Relaxed structures from a DFT study of Pb on Zn's site in ZnSe (F-43m)

They can include metastable forms and reference structures, such as a clean host or a free molecule. Learned potentials proposed many of the starting structures, and made any amorphous part.

A periodic cell (PbSe27Zn26, charge +2), relaxed in DD-RSH-CAM:
54
Lattice="-8.4998 0 8.4998 0 8.4998 8.4998 -8.4998 8.4998 0" pbc="T T T"
Zn -2.92 2.918 0.064
Zn -5.614 5.612 0.081
Zn -5.654 2.823 2.842
Zn -2.835 5.641 2.838
Zn -2.889 0.065 2.893
Zn -0.065 2.911 2.917
Zn -8.413 5.61 2.888
Zn -5.587 8.407 2.914
Se -4.246 4.232 4.253
Se -7.078 7.075 4.28
Se -9.904 9.903 4.266
Zn -5.608 0.065 5.608
Zn -8.433 2.917 5.578
Zn -0.079 5.611 5.614
Zn -2.918 8.41 5.58
Zn -2.839 2.825 5.663
Zn -5.659 5.64 5.668
Zn -11.32 5.699 5.679
Zn -8.498 8.5 5.692
Zn -5.693 11.327 5.689
Se -7.092 4.25 7.095
Se -9.912 7.083 7.088
Se -4.269 7.078 7.085
Se -12.737 9.903 7.096
Se -7.084 9.909 7.087
Se -9.913 12.72 7.087
Zn -5.584 2.911 8.438
Zn -2.883 5.611 8.425
Pb -8.508 0.075 8.492
Zn -8.5 5.692 8.5
Zn -11.31 8.5 8.501
Zn -5.689 8.501 8.499
Zn -8.499 11.31 8.501
Se -9.905 4.25 9.906
Se -12.723 7.076 9.919
Se -7.087 7.084 9.912
Se -9.913 9.909 9.914
Se -4.258 9.902 9.906
Se -7.08 12.716 9.918
Se -12.738 12.766 9.942
Se -15.459 10.01 10.044
Se -9.976 15.5 9.989
Zn -5.681 5.697 11.319
Zn -8.501 8.501 11.308
Zn -11.311 11.327 11.306
Se -9.916 7.078 12.726
Se -7.092 9.903 12.737
Se -12.753 9.954 12.747
Se -9.943 12.768 12.734
Se -12.75 15.57 12.749
Se -15.559 12.766 12.762
Se -10.048 10.025 15.448
Se -15.515 15.501 15.518
Se -12.765 12.768 15.555

A periodic cell (PbSe27Zn26, charge +1, net moment 1 μB), relaxed in DD-RSH-CAM with forces of up to 0.10 eV/Å left:
54
Lattice="-8.4998 0 8.4998 0 8.4998 8.4998 -8.4998 8.4998 0" pbc="T T T"
Zn -2.902 2.901 0.045
Zn -5.623 5.621 0.042
Zn -5.661 2.831 2.837
Zn -2.837 5.658 2.838
Zn -2.886 0.033 2.889
Zn -0.043 2.897 2.9
Zn -8.454 5.621 2.877
Zn -5.612 8.444 2.889
Se -4.247 4.239 4.252
Se -7.082 7.076 4.264
Se -9.913 9.907 4.259
Zn -5.611 0.033 5.612
Zn -8.452 2.9 5.598
Zn -0.041 5.619 5.622
Zn -2.892 8.444 5.607
Zn -2.835 2.832 5.666
Zn -11.323 5.68 5.675
Zn -5.66 5.657 5.665
Zn -8.499 8.502 5.68
Zn -5.678 11.326 5.676
Se -7.084 4.252 7.088
Se -9.914 7.082 7.087
Se -4.258 7.076 7.087
Se -12.743 9.908 7.087
Se -7.083 9.91 7.086
Se -9.914 12.735 7.086
Pb -8.506 0.055 8.493
Zn -5.6 2.898 8.459
Zn -2.877 5.619 8.462
Zn -8.5 5.682 8.5
Zn -11.321 8.502 8.5
Zn -5.677 8.502 8.5
Zn -8.499 11.324 8.5
Se -9.912 4.252 9.915
Se -12.738 7.076 9.916
Se -7.084 7.082 9.915
Se -9.914 9.911 9.915
Se -4.253 9.907 9.916
Se -7.081 12.734 9.918
Se -12.741 12.754 9.938
Se -15.405 10.089 10.096
Se -10.055 15.44 10.059
Zn -5.676 5.68 11.324
Zn -8.5 8.502 11.32
Zn -11.322 11.326 11.323
Se -9.913 7.076 12.739
Se -12.751 9.93 12.748
Se -7.083 9.907 12.744
Se -9.933 12.756 12.741
Se -15.564 12.754 12.758
Se -12.749 15.56 12.75
Se -10.103 10.1 15.395
Se -15.442 15.44 15.442
Se -12.759 12.756 15.564

A periodic cell (PbSe27Zn26), relaxed in DD-RSH-CAM:
54
Lattice="-8.4998 0 8.4998 0 8.4998 8.4998 -8.4998 8.4998 0" pbc="T T T"
Zn -2.824 2.832 0.025
Zn -5.682 2.888 2.807
Zn -0.036 2.86 2.845
Zn -2.917 0.066 2.907
Se -4.251 4.27 4.244
Se -7.095 7.095 4.234
Se -9.924 9.934 4.264
Zn -5.567 0.064 5.559
Zn -8.464 2.844 5.657
Zn -2.82 2.881 5.672
Zn -5.67 5.696 5.652
Zn -8.505 8.509 5.666
Zn -2.83 8.488 5.657
Se -7.075 4.269 7.071
Se -9.916 7.078 7.075
Se -4.252 7.088 7.084
Se -12.728 9.936 7.067
Se -7.085 9.916 7.083
Se -9.902 12.791 7.089
Zn -5.637 2.874 8.459
Zn -2.902 5.627 8.502
Zn -8.497 5.678 8.495
Zn -11.326 8.508 8.485
Zn -5.671 8.507 8.502
Zn -8.497 11.35 8.492
Pb -8.405 16.726 8.526
Se -9.92 4.266 9.914
Se -12.755 7.089 9.894
Se -7.074 7.075 9.916
Se -9.905 9.915 9.904
Se -4.271 9.937 9.919
Se -12.761 12.711 9.927
Se -7.096 12.801 9.89
Se -15.454 10.077 10.031
Se -10.215 15.385 10.189
Zn -11.339 5.691 11.322
Zn -14.14 8.505 11.346
Zn -8.488 8.505 11.32
Zn -11.327 11.32 11.333
Zn -14.165 14.154 11.329
Zn -8.523 14.131 11.388
Se -9.904 7.083 12.738
Se -7.069 9.936 12.719
Se -15.565 12.696 12.717
Se -12.733 15.542 12.736
Se -12.728 9.894 12.756
Se -9.915 12.7 12.776
Zn -8.489 5.612 14.08
Zn -14.155 11.317 14.158
Zn -11.325 14.152 14.163
Se -15.252 15.335 15.229
Se -9.968 9.991 15.513
Se -12.699 12.685 15.568
Zn -14.086 14.113 16.963

A periodic cell (PbSe27Zn26), relaxed in HSE06 with forces of up to 0.14 eV/Å left:
54
Lattice="-8.4998 0 8.4998 0 8.4998 8.4998 -8.4998 8.4998 0" pbc="T T T"
Zn -2.854 2.875 0.055
Zn -5.691 2.898 2.817
Zn -0.069 2.887 2.843
Zn -2.938 0.062 2.92
Se -4.261 4.294 4.243
Se -7.111 7.111 4.224
Se -9.948 9.946 4.257
Zn -5.57 0.054 5.557
Zn -8.455 2.872 5.65
Zn -5.67 5.735 5.64
Zn -2.837 2.895 5.668
Zn -8.525 8.518 5.655
Zn -5.676 11.319 5.663
Se -7.08 4.299 7.063
Se -9.931 7.084 7.068
Se -4.25 7.104 7.086
Se -12.746 9.945 7.058
Se -7.1 9.908 7.085
Se -9.916 12.79 7.087
Zn -5.658 2.887 8.441
Zn -2.914 5.625 8.505
Zn -8.506 5.699 8.493
Zn -11.344 8.517 8.475
Zn -5.673 8.515 8.507
Zn -8.511 11.346 8.489
Pb -8.475 16.756 8.521
Se -9.94 4.305 9.923
Se -12.777 7.112 9.892
Se -7.079 7.083 9.921
Se -9.912 9.907 9.9
Se -4.279 9.944 9.934
Se -12.776 12.705 9.917
Se -7.108 12.791 9.894
Se -15.486 10.107 10.019
Se -10.243 15.367 10.21
Zn -5.677 5.644 11.322
Zn -11.362 5.74 11.336
Zn -14.178 8.542 11.325
Zn -8.492 8.514 11.329
Zn -11.335 11.319 11.324
Zn -8.533 14.131 11.383
Se -12.754 9.913 12.744
Se -7.07 9.94 12.73
Se -15.585 12.703 12.72
Se -12.749 15.532 12.742
Se -9.914 7.106 12.756
Se -9.922 12.701 12.768
Zn -8.497 5.619 14.085
Zn -11.345 8.533 14.159
Zn -11.331 14.141 14.165
Se -15.273 15.35 15.247
Se -10.013 10.067 15.496
Se -12.726 12.699 15.576
Zn -14.107 14.121 16.972

A periodic cell (PbSe27Zn26), relaxed in DD-RSH-CAM with forces of up to 0.11 eV/Å left:
54
Lattice="-8.4998 0 8.4998 0 8.4998 8.4998 -8.4998 8.4998 0" pbc="T T T"
Zn -2.828 2.845 0.034
Zn -5.693 2.919 2.808
Zn -0.056 2.872 2.83
Zn -2.947 0.084 2.924
Se -4.265 4.307 4.24
Se -7.116 7.115 4.226
Se -9.943 9.955 4.263
Zn -5.574 0.085 5.555
Zn -5.684 5.732 5.648
Zn -8.467 2.841 5.676
Zn -2.834 2.916 5.665
Zn -8.527 8.524 5.66
Zn -5.672 11.326 5.66
Se -7.088 4.295 7.068
Se -9.935 7.087 7.065
Se -4.262 7.109 7.089
Se -7.1 9.926 7.082
Se -12.733 9.958 7.056
Se -9.91 12.812 7.09
Zn -5.672 2.87 8.445
Zn -2.93 5.628 8.504
Zn -8.508 5.702 8.493
Zn -11.339 8.524 8.474
Zn -5.682 8.522 8.509
Zn -8.511 11.358 8.489
Pb -8.46 16.682 8.554
Se -9.933 4.295 9.912
Se -12.771 7.115 9.887
Se -7.077 7.082 9.923
Se -9.917 9.925 9.902
Se -4.286 9.956 9.924
Se -12.788 12.696 9.916
Se -7.113 12.821 9.885
Se -15.504 10.066 9.995
Se -10.277 15.368 10.231
Zn -11.353 5.731 11.322
Zn -14.168 8.537 11.332
Zn -8.49 8.521 11.32
Zn -11.338 11.324 11.328
Zn -14.171 14.146 11.328
Zn -8.545 14.134 11.396
Se -9.913 7.109 12.74
Se -7.073 9.957 12.714
Se -15.585 12.699 12.714
Se -12.755 15.542 12.746
Se -12.746 9.899 12.753
Se -9.92 12.687 12.786
Zn -8.495 5.632 14.074
Zn -11.336 8.52 14.167
Zn -11.337 14.144 14.159
Se -15.269 15.371 15.231
Se -9.963 9.988 15.539
Se -12.714 12.69 15.574
Zn -14.099 14.134 16.956

A periodic cell (PbSe27Zn26, charge +1, atomic moments summing to 0.7 μB), relaxed in r2SCAN:
54
Lattice="-8.4998 0 8.4998 0 8.4998 8.4998 -8.4998 8.4998 0" pbc="T T T"
Zn -2.893 2.895 0.048
Zn -5.613 5.614 0.037
Zn -5.665 2.841 2.836
Zn -2.838 5.667 2.836
Zn -2.897 0.034 2.896
Zn -0.047 2.895 2.892
Zn -8.461 5.617 2.886
Zn -5.619 8.449 2.882
Se -4.25 4.243 4.252
Se -7.088 7.074 4.263
Se -9.92 9.907 4.255
Zn -5.603 0.032 5.602
Zn -8.451 2.895 5.608
Zn -0.039 5.613 5.61
Zn -2.885 8.447 5.616
Zn -2.838 2.841 5.665
Zn -11.327 5.683 5.673
Zn -5.664 5.668 5.665
Zn -8.505 8.51 5.678
Zn -5.679 11.33 5.676
Se -7.085 4.254 7.088
Se -9.916 7.082 7.085
Se -4.26 7.073 7.092
Se -12.747 9.906 7.081
Se -7.087 9.911 7.088
Se -9.916 12.74 7.084
Pb -8.502 0.019 8.496
Zn -5.61 2.894 8.455
Zn -2.89 5.614 8.464
Zn -8.502 5.691 8.5
Zn -11.325 8.51 8.496
Zn -5.679 8.51 8.503
Zn -8.502 11.334 8.499
Se -9.914 4.253 9.916
Se -12.74 7.072 9.912
Se -7.084 7.081 9.917
Se -9.914 9.91 9.914
Se -4.253 9.906 9.921
Se -12.749 12.74 9.934
Se -7.082 12.739 9.917
Se -15.411 10.084 10.091
Se -10.082 15.413 10.084
Zn -5.675 5.683 11.326
Zn -8.499 8.509 11.321
Zn -11.325 11.33 11.323
Se -9.91 7.072 12.74
Se -7.079 9.904 12.746
Se -9.93 12.74 12.75
Se -12.748 15.554 12.75
Se -12.75 9.916 12.75
Se -15.566 12.739 12.751
Se -10.093 10.089 15.407
Se -15.415 15.409 15.415
Se -12.749 12.739 15.567
